First-principles data

compound; space group; case; theory; remark; result; experimental value
triclinic SbPbF7; P-1; -; HSE; -; "calculated minimum direct band gap 5.587 eV; harmonic mean of the directional hole effective masses 2.932 mₑ"; -
cubic MoCu3S4; P-43m; -; GGA-PBEsol; -; wavenumber of the lowest-lying optical phonon at the Brillouin zone centre (negative if imaginary) 79.78 cm-1; -
rhombohedral Pb7SSe5Te; R3m; uniaxial [0001] strain of +3%, laterally clamped; HSE; -; calculated VBM–CBM gap 0.76 eV; -
orthorhombic Pt4NiAl2Ge3; Amm2; -; PBEsol+DMFT; -; "largest persistent d-electron local moment in the paramagnet 0.043 μ_B; maximum equal-time d-shell moment 0.943 μ_B; quasiparticle mass enhancement 1.035"; -
monoclinic Ti3N2O; C2/m; cell parameters taken from Ti3C2O; MACE-MPA-0 (machine-learned potential); -; compression modulus 195 GPa; -
monoclinic C6H3Cl3; C2/c; at 4 gigapascals; LDA (VWN); -; conduction-band effective mass 2.23 mₑ; -
orthorhombic TiIrSi; Pnma; -; r²SCAN; -; volume 14.5 Å³/atom; -
LiNbO3-type TiMnO3; -; -0.8% (0001) biaxial strain; r²SCAN; -; (0001) out-of-plane strain 0.771 %; -
trigonal WMo2TaSe8; P3m1; -; r2SCAN+D3(BJ); -; wavenumber of the lowest-lying optical phonon at the Brillouin zone centre (negative if imaginary) 15.78 cm-1; -
tetragonal potassium tellurate; I4/mmm; cell parameters taken from Rb2TeO4; GGA-PBEsol; -; calculated VBM–CBM gap 0.98 eV; -
cubic Co2FeAl; Fm-3m; +2.4% (110) biaxial strain; r²SCAN; -; "density of states N(E) averaged over approximately E_F ± 0.2 eV 0.370 states/eV per atom; mean magnitude of the group velocity on the Fermi surface 4.913 10⁵ m/s; DOS spin polarization near E_F 1.21 %; maximum site-projected spin moment 2.976 μ_B; local orbital moment on the most magnetic species 0.038 μ_B; ΔE vs. the undeformed cell 16.88 meV per atom"; CoFe0.5Al0.5 (Pm-3m): ordered moment = 2.68 μB (film, 10 nm, for Fe, 300 K, XMCD sum rules)
wurtzite-stannite Cu2FeSiSe4; -; -; TASK; not the ground state; maximum site-projected spin moment 3.370 μ_B; -
tetragonal Cu5Al4; I4/mmm; uniaxial [100] strain of -3%, laterally clamped; DFT-LDA; -; density of states N(E) averaged over approximately E_F ± 0.2 eV 0.312 states/eV per atom; -
tetragonal NaAgGaAlO4; I-4; I-4 site ordering, fraction of unlike pairs = 33%; r²SCAN; -; "ρ 4.718 g cm⁻³; mean nearest-neighbour distance 1.921 Å; lattice parameter along the a axis 5.058 Å; c-axis lattice parameter 24.06 Å"; -
monoclinic octachloronaphthalene; P21/c; -; DFT-LDA; -; volume 16.6 Å³/atom; volume = 17.53 Å³/atom (100 K, diffraction)
orthorhombic TiAlN2; Pmmn; -; r2SCAN-L; doubtful: it includes the strain energy of another functional's geometry; energy relative to the P3m1 ordering -113.6 meV per atom; -
orthorhombic Ta5Mo3N8; Amm2; -; MACE-MPA-0 (machine-learned potential); -; volume 10.7 Å³/atom; -
tetragonal LaFe4Al8; I4/mmm; ε_biax = -2.25% in the (001) plane, all other strains zero; r2SCAN+rVV10; -; calculated VBM–CBM gap 0.00 eV; -
orthorhombic BaLuCuS3; Cmcm; -; r²SCAN; -; heat of formation -1.97 eV atom⁻¹; -
tetragonal Sr3TiFe2O9; P4/mmm; uniaxial [110] strain of +1.6%, laterally clamped; GGA-PBEsol; -; "power reflection coefficient at 589 nm 35.80 %; refractive index at a wavelength of 589 nm 2.351; optical constant k at λ = 589 nm 1.849; refractive index at a wavelength of 193 nm 1.569; optical constant k at λ = 193 nm 0.531"; -
In4S2Se3Te; Pm; at 4.5 GPa; HSE06+D3(BJ); -; calculated VBM–CBM gap 0.33 eV; -
C6H16Al2Cl4N2; P-1; -; r2SCAN+D3(BJ); -; volume 11.2 Å³/atom; -
rhombohedral GeSi8C; R3m; -; PET-OMat-S (machine-learned potential); without LO-TO splitting; top zone-centre optical mode 730 cm-1; -
monoclinic Co3Ni4Pd; P2/m; -; GGA-PBEsol; -; "ρ 9.785 g cm⁻³; mean nearest-neighbour distance 2.425 Å; lattice parameter along the a axis 5.009 Å; b-axis lattice constant 3.520 Å; c-axis lattice parameter 5.552 Å; ∠(a, c) of the conventional cell 116.1 degrees"; -
orthorhombic Mg2HgSSe2; Cmc21; cell parameters taken from Cd2HgSSe2; HSE; -; calculated VBM–CBM gap 2.27 eV; -
tetragonal Zr2CoPtCu2Sn2; P-4m2; -; MACE-MPA-0 (machine-learned potential); -; heat of formation -0.43 eV atom⁻¹; -
BaCu2O2; I41/amd; +3% uniaxial strain along [001]; TASK; -; calculated VBM–CBM gap 2.41 eV; -
monoclinic InB3NP3; Pm; at 6 gigapascals; SOGGA; -; density of states N(E) averaged over approximately E_F ± 0.2 eV 0.201 states/eV per atom; -
RuCo2NiGe2; P3m1; -; GGA-PBEsol; without LO-TO splitting; top zone-centre optical mode 280 cm-1; -
cubic Laves phase EuRh2; -; -1.2% (001) biaxial strain; BEEF-vdW; -; magnetic moment per atom 2.15 μB per atom; -
cubic FeGa; Pm-3m; -; rev-vdW-DF2; -; "stiffness matrix element C12 156.1 GPa; stiffness matrix element C44 125.8 GPa; maximum site-projected spin moment 0.694 μ_B; Poisson's ratio (Voigt–Reuss–Hill average) 0.304; isotropic aggregate V_P 5.837 km s⁻¹; v_t (polycrystal) 3.098 km s⁻¹"; -
tetragonal Ta2VO6; P42/mnm; -1% (100) biaxial strain; r2SCANh; not the ground state; maximum site-projected spin moment 2.491 μ_B; -